Cs3ZnBr5 (I4/mcm): calculated and measured properties

### Lattice constant c
| source | value | notes |
|---|---|---|
| experiment | 15.141 Å | X-ray diffraction |
| GGA-PBEsol | 15 Å | calculated |
| r²SCAN | 15.21 Å | calculated |

### Lattice constant a
| source | value | notes |
|---|---|---|
| experiment | 9.633 Å | X-ray diffraction |
| r²SCAN | 9.679 Å | calculated |
| GGA-PBEsol | 9.537 Å | calculated |